DFT (r2SCAN) gives Li₄La₇Sb₅O₂₄ [R3] (remark: without LO-TO splitting) a highest-frequency Γ mode without LO–TO splitting of 702 cm^-1.
DFT (r2SCAN) predicts that Tl₂TiF₆ [P3̄m1] (remark: without LO-TO splitting) has a highest-frequency Γ mode without LO–TO splitting of 590 cm^-1.
r2SCAN+rVV10 gives Na₅SbS₄Cl₂ [Amm2] (remark: without LO-TO splitting) a highest-frequency Γ mode without LO–TO splitting of 384 cm^-1.
r2SCAN+rVV10 gives Cs₂GeO₃ [Cmcm] (remark: without LO-TO splitting) a highest-frequency Γ mode without LO–TO splitting of 842 cm^-1.
DFT (r2SCAN) gives CsLaO2 [R-3m] (remark: without LO-TO splitting) a highest-frequency Γ mode without LO–TO splitting of 415 cm^-1.
r2SCAN+D4 predicts that ZrCl₃ [P6̄2m] (remark: without LO-TO splitting) has a highest-frequency Γ mode without LO–TO splitting of 327 cm^-1.
DFT (r2SCAN) predicts that ScAl₂CON [R3̄m] (remark: without LO-TO splitting) has a highest-frequency Γ mode without LO–TO splitting of 772 cm^-1.
DFT (PBEsol) gives scheelite-type HoVO₄ (remark: without LO-TO splitting) a highest-frequency Γ mode without LO–TO splitting of 834 cm^-1. Measurements on HoVO4 (I41/amd) find a highest zone-centre phonon of 891 cm⁻¹ (Raman).
r2SCAN+rVV10 predicts that Na3YF6 [Fm-3m] (remark: without LO-TO splitting) has a highest-frequency Γ mode without LO–TO splitting of 548 cm^-1.
DFT (r2SCAN) gives BaBe₂(PO₄)₂ [P3̄] (remark: without LO-TO splitting) a highest-frequency Γ mode without LO–TO splitting of 1281 cm^-1.
r2SCAN+rVV10 predicts that CsTlSn2Te4 [I222] (remark: without LO-TO splitting) has a highest-frequency Γ mode without LO–TO splitting of 181 cm^-1.
r2SCAN+rVV10 predicts that K2PdS2 [Immm] (remark: without LO-TO splitting) has a highest-frequency Γ mode without LO–TO splitting of 327 cm^-1.
r2SCAN+rVV10 gives Ag₄CuI₄Br [I4̄] (remark: without LO-TO splitting) a highest-frequency Γ mode without LO–TO splitting of 145 cm^-1.
hybrid DFT (HSE06) gives KLi₂YF₆ [Fm3̄m] (remark: without LO-TO splitting) a highest-frequency Γ mode without LO–TO splitting of 547 cm^-1.
r2SCAN+rVV10 predicts that TlGe₃AsSe₅ [P1] (remark: without LO-TO splitting) has a highest-frequency Γ mode without LO–TO splitting of 290 cm^-1.
DFT (r2SCAN) gives Sr₂Ge₂TeO₉ [I222] (remark: without LO-TO splitting) a highest-frequency Γ mode without LO–TO splitting of 755 cm^-1.
DFT (r2SCAN) gives RuSbS [P21/c] (remark: without LO-TO splitting) a highest-frequency Γ mode without LO–TO splitting of 409 cm^-1.
DFT (r2SCAN) gives PbBr₂O₄ [Fddd] (remark: without LO-TO splitting) a highest-frequency Γ mode without LO–TO splitting of 699 cm^-1.
r2SCAN+rVV10 predicts that Tl₂PbSiTe₄ [I4̄2m] (remark: without LO-TO splitting) has a highest-frequency Γ mode without LO–TO splitting of 329 cm^-1.
r2SCAN+rVV10 predicts that TlC₂N₃ [Cmcm] (remark: without LO-TO splitting) has a highest-frequency Γ mode without LO–TO splitting of 2311 cm^-1.
DFT (r2SCAN) gives WOI₃ [Immm] (remark: without LO-TO splitting) a highest-frequency Γ mode without LO–TO splitting of 490 cm^-1.
r2SCAN+rVV10 gives RbBa₂LuS₄ [Cmmm] (remark: without LO-TO splitting) a highest-frequency Γ mode without LO–TO splitting of 267 cm^-1.
r2SCAN+rVV10 gives NaAuS₂ [C2/m] (remark: without LO-TO splitting) a highest-frequency Γ mode without LO–TO splitting of 345 cm^-1.
DFT (r2SCAN) predicts that SmTaO₄ [P2₁/c] (remark: without LO-TO splitting) has a highest-frequency Γ mode without LO–TO splitting of 864 cm^-1.
DFT (r2SCAN) gives Cs₂RbYF₆ [Fm3̄m] (remark: without LO-TO splitting) a highest-frequency Γ mode without LO–TO splitting of 492 cm^-1.
r2SCAN+rVV10 predicts that LiBF₄ [I4₁/amd] (remark: without LO-TO splitting) has a highest-frequency Γ mode without LO–TO splitting of 1093 cm^-1.
hybrid DFT (HSE06) gives Li₄ScTeBr₅ [C2/m] (remark: without LO-TO splitting) a highest-frequency Γ mode without LO–TO splitting of 311 cm^-1.
r2SCAN+rVV10 predicts that AgAlI₄ [I4̄] (remark: without LO-TO splitting) has a highest-frequency Γ mode without LO–TO splitting of 330 cm^-1.
DFT (r2SCAN) gives SrBrO₂(ClO₂) [Cm] (remark: without LO-TO splitting) a highest-frequency Γ mode without LO–TO splitting of 810 cm^-1.
r2SCAN+D4 predicts that V₂Te₄O₁₃ [P2₁/c] (remark: without LO-TO splitting) has a highest-frequency Γ mode without LO–TO splitting of 971 cm^-1.
r2SCAN+rVV10 predicts that LiTlCl₄ [I4̄] (remark: without LO-TO splitting) has a highest-frequency Γ mode without LO–TO splitting of 358 cm^-1.
DFT (r2SCAN) predicts that Li₃Y₂Co₉O₁₈ [C2/m] (remark: without LO-TO splitting) has a highest-frequency Γ mode without LO–TO splitting of 676 cm^-1.